Simulation summary

CHGNet 0.3.0 (machine-learned potential) run on cubic Ag2O (space group Pn-3m) (remark: without LO-TO splitting) finished: highest zone-center phonon frequency = 409 cm-1; vs measured: highest zone-centre phonon = 540 cm⁻¹ (powder, 300 K, far-infrared absorption)